Calculated properties

PtMn3 (space group Pm-3m, no. 221) by DFT-PBE (remark: not the ground state) -> volume 12.1 Å³/atom; vs experiment: volume = 14.08 Å³/atom (diffraction)
TiPtIr2Si4 (space group Pm, no. 6), at 10 GPa by DFT-PBE -> density of states within about 0.2 eV of the Fermi level 0.417 states/eV per atom
ZnNi3O4 (space group R-3m), +2% biaxial strain in the (0001) plane by PBE0 -> largest spin moment on one atom 1.659 μB
K2Sn2Se5 (space group C2/c, no. 15), at 4.5 GPa by DFT-r2SCAN (remark: doubtful: the k-points may have missed a band edge, or a crossing of bands) -> hole mass (harmonic mean over directions) 0.847 m_e